First-principles data

formula & space group & case & method & remark & result & expt. \\
\hline
Ga7P4As3 & Cm & Ge substituting for As (site 2 of 3), 1 in 9 & DFT (LDA) & doubtful & calculated largest gap near E_F 0.470 eV & - \\
Fr2PoCl4Br2 & I4/mmm & - & DFT-HSE06 & - & calculated largest gap near E_F 3.719 eV; calculated HOMO-LUMO energy gap ΔE_HL 3.719 eV & - \\
SnPt3S4Se4 & P3m1 & - & HSE06+D3(BJ) & - & calculated largest gap near E_F 0.441 eV; calculated HOMO-LUMO energy gap ΔE_HL 0.441 eV & - \\
CdGeN2 & I-42d & - & DFT-HSE06 & - & calculated largest gap near E_F 2.079 eV; calculated HOMO-LUMO energy gap ΔE_HL 2.079 eV & - \\
MgZrNb2O8 & P2 & Y-on-Zr substitution, 1 in 4 & r2SCAN+rVV10 & - & calculated largest gap near E_F 3.699 eV; calculated HOMO-LUMO energy gap ΔE_HL 0.000 eV & - \\
rutile-type ZrO2 & P42/mnm & - & DFT-HSE06 & - & calculated largest gap near E_F 5.222 eV; calculated HOMO-LUMO energy gap ΔE_HL 5.222 eV & ZrO2 (phase not stated): band gap 5.8 eV (indirect) \\
YHBrI & - & neutral H vacancy in a sheet, 36-atom cell & DFT-HSE06 & - & calculated largest gap near E_F 2.347 eV; calculated HOMO-LUMO energy gap ΔE_HL 1.303 eV; total spin moment per cell 1 μB & - \\
SrFeO6I & P312 & Te-on-I substitution, 1 in 6 & r2SCAN+rVV10 & not the ground state & calculated largest gap near E_F 0.804 eV; calculated HOMO-LUMO energy gap ΔE_HL 0.000 eV & - \\
CsAlC2O6 & R-3 & neutral Al interstitial, 40-atom cell & DFT (LDA) & doubtful & calculated largest gap near E_F 2.174 eV & - \\
In2Al3P5 & Cm & - & DFT-PBEsol & - & calculated largest gap near E_F 1.438 eV; calculated HOMO-LUMO energy gap ΔE_HL 1.438 eV & - \\
TaRuFeAl & F-43m & Co substituting for Fe, 1 in 8 & DFT-HSE06 & doubtful & calculated largest gap near E_F 0.406 eV & - \\
ZnSiO3 & Ibam & Sn-on-Si substitution, 1 in 12 & HISS & - & calculated largest gap near E_F 5.883 eV; calculated HOMO-LUMO energy gap ΔE_HL 5.883 eV & - \\
GaAl5P3As3 & Pmm2 & neutral P vacancy (site 2 of 3), 24-atom cell & DFT-HSE06 & - & calculated largest gap near E_F 1.032 eV; calculated HOMO-LUMO energy gap ΔE_HL 0.000 eV & - \\
Rb2SbF5 & Cmcm & Ge-on-Sb substitution, 1 in 4 & DFT-HSE06 & - & calculated largest gap near E_F 2.507 eV; calculated HOMO-LUMO energy gap ΔE_HL 2.507 eV; total spin moment per cell 1 μB; highest spin magnetic moment among all atomic sites 0.185 μB & - \\
NaBa4B3N6 & Im-3m & Y-on-Ba substitution, 1 in 16 & N12 & - & calculated largest gap near E_F 2.189 eV; calculated HOMO-LUMO energy gap ΔE_HL 0.000 eV & - \\
SnGe5Se5Te & P3m1 & In-on-Sn substitution, 1 in 4 & DFT-HSE06 & - & calculated largest gap near E_F 0.318 eV; calculated HOMO-LUMO energy gap ΔE_HL 0.000 eV & - \\
Na3InP2 & P21/c & - & OFR2 & - & calculated largest gap near E_F 0.870 eV; calculated HOMO-LUMO energy gap ΔE_HL 0.870 eV & band gap 1.37 eV (powder, UV-Vis reflectance) \\
weissbergite (TlSbS2) & P-1 & - & DFT-HSE06 & - & calculated largest gap near E_F 1.620 eV; calculated HOMO-LUMO energy gap ΔE_HL 1.620 eV & band gap 1.42 eV (thermal gap, conductivity vs temperature) \\
Pb5S2Se3 & C2/m & neutral Pb-on-S antisite, 30-atom cell & mBEEF & - & calculated largest gap near E_F 0.246 eV; calculated HOMO-LUMO energy gap ΔE_HL 0.000 eV & - \\
MgPbSe2 & P-1 & neutral Se vacancy (next to 3 Mg and 3 Pb), 32-atom cell & SCAN0 & doubtful & calculated largest gap near E_F 1.067 eV & - \\
Mg3V2O8 & Cmce & S-on-O substitution (site 1 of 3), 1 in 16 & DFT-r2SCAN & - & calculated largest gap near E_F 2.470 eV; calculated HOMO-LUMO energy gap ΔE_HL 2.470 eV & undoped Mg3V2O8 (Cmce): optical gap 3.85 eV (fundamental absorption boundary, optical absorption) \\
Zn3GaAlN4 & Cc & - & DFT-PBEsol & - & calculated largest gap near E_F 0.905 eV; calculated HOMO-LUMO energy gap ΔE_HL 0.905 eV & - \\
MgGeNb2O8 & Cm & - & B1WC & - & calculated largest gap near E_F 4.715 eV; calculated HOMO-LUMO energy gap ΔE_HL 4.715 eV & - \\
Hf2SnS4Se2 & Cm & neutral Hf vacancy (site 1 of 2), 27-atom cell & rev-vdW-DF2 & - & calculated largest gap near E_F 0.606 eV; calculated HOMO-LUMO energy gap ΔE_HL 0.000 eV & - \\
La2Sn2O7 pyrochlore & - & Cd-on-Sn substitution, 1 in 8 & r2SCAN+rVV10 & - & calculated largest gap near E_F 2.745 eV; calculated HOMO-LUMO energy gap ΔE_HL 0.398 eV & undoped La2Sn2O7 (pyrochlore, Fd-3m): band gap 4.5 eV \\
1T-HfSe2 & P-3m1 & - & HSE06+D3(BJ) & - & calculated largest gap near E_F 0.773 eV; calculated HOMO-LUMO energy gap ΔE_HL 0.773 eV & band gap 1.1 eV \\
PdTe2O5 & C2/c & Nb-on-Te substitution, 1 in 8 & rev-vdW-DF2 & - & calculated largest gap near E_F 0.377 eV; calculated HOMO-LUMO energy gap ΔE_HL 0.000 eV & - \\
delafossite AgInO2 & R-3m & Zn substituting for In, 1 in 7 & DFT-HSE06 & doubtful: the k-mesh, or the interpolation on it, may be too coarse & calculated largest gap near E_F 1.472 eV & undoped AgInO2 (3-layer polytype, R-3m): band gap 2.1 eV (powder, diffuse reflectance) \\
In5Ga2P4As3 & Cm & - & revPBE0 & - & calculated largest gap near E_F 1.324 eV; calculated HOMO-LUMO energy gap ΔE_HL 1.324 eV & - \\
Ca3NSb & P63/mmc & - & DD-RSH-CAM & - & calculated largest gap near E_F 1.184 eV; calculated HOMO-LUMO energy gap ΔE_HL 1.184 eV & - \\
Mn2SCl2 & C2/m & neutral S-on-Mn antisite, 30-atom cell & rVV10 & - & calculated largest gap near E_F 0.283 eV; calculated HOMO-LUMO energy gap ΔE_HL 0.226 eV & - \\
W2S3Se & Pc & neutral S-on-W antisite (next to 4 S and 2 Se), 48-atom cell & HSE06+D3(BJ) & - & calculated largest gap near E_F 0.653 eV; calculated HOMO-LUMO energy gap ΔE_HL 0.653 eV & - \\